crystal & symmetry & system & functional & V/N [Å3/atom] & measured \\
\hline
tetragonal SrPtGe$_3$ & I4mm, tetragonal & - & LAK & 21 & - \\
SbAsTe3 & C2/m & - & r²SCAN+D3(BJ) & 31 & - \\
monoclinic Rb$_3$NbSe$_3$Te & Cm, monoclinic & Cm site ordering, fraction of unlike pairs = 53% & DFT (PBEsol) & 36 & - \\
half-Heusler ZrPdPb & - & - & SOGGA11-X & 22 & - \\
cubic Rh$_7$Ag & Fm-3m, cubic & biaxial ε$_∥$ = -1.2%, (001) plane & r2SCAN meta-GGA & 14 & - \\
TaPtS4 & P2/m & - & rev-vdW-DF2 & 20 & - \\
trigonal Ir$_2$Ni & P-3m1, trigonal & - & r²SCAN+rVV10 & 13 & - \\
monoclinic ScOF & P2$_1$/c, monoclinic & biaxial ε$_∥$ = -1%, (001) plane & DFT (PBEsol) & 11 & unstrained ScOF (P21/c): volume = 11.46 Å³/atom (diffraction) \\
Ag2SnSe3 & Cmc21 & - & DFT (PBEsol) & 27 & - \\
cubic BeCu$_3$Te$_4$ & P-43m, cubic & - & HSE03+SOC & 25 & - \\
rhombohedral K$_2$MnGeF$_6$ & R-3, rhombohedral & biaxial ε$_∥$ = -1%, (0001) plane & HSE06 hybrid DFT & 16 & - \\
cubic Y$_3$ZrO & Pm-3m, cubic & - & AM05 & 22 & - \\